DFT results

- cubic perovskite BaMoO$_{3}$ (space group No. 221), +0.5% [001] uniaxial strain: LDA (VWN) near-Fermi-level density of states (DOS, window half-width ≈ 0.2 eV) 0.380 states/eV per atom
- trigonal Cs$_{2}$ZrCl$_{6}$ (space group No. 164), +1% [1$\bar{1}$00] uniaxial strain: HSE06 atomic volume 33.1 Å3/atom [measured: unstrained Cs2ZrCl6 (Fm-3m): volume 31.50 Å³/atom (diffraction)]
- orthorhombic Cd$_{2}$Al$_{2}$O$_{5}$ (space group No. 46): PBEsol (remark: without LO-TO splitting) highest optical phonon frequency at Γ 794 1/cm
- Al5C3N (space group P63mc), -1% biaxial strain in the (0001) plane: LDA strain energy E$_{s}$ 3.439 meV per atom, mean in-plane stress (negative in compression) -4.777 GPa